Simulation summary

## InGaB₂As₄ (Cm), pressure: 2.5 GPa
r²SCAN results
volume per atom: 18.5 Å³/atom

## yttrium copper oxide (Y₂CuO₄) (I4/mmm)
SevenNet-l3i5 (machine-learned potential) results
volume per atom: 12.7 Å³/atom

## rubidium samarium oxide (RbSmO₂) (R-3m), uniaxial [0001] strain of +0.75%
MACE-MPA-0 (machine-learned potential) results
volume per atom: 18.8 Å³/atom
experiment: unstrained RbSmO2 (R-3m): volume 18.23 Å³/atom (diffraction)

## Sc₈Pt₄Cu₂ZnCd (P2/m), (001) plane strained biaxially by -1.6%
r²SCAN results
volume per atom: 17.7 Å³/atom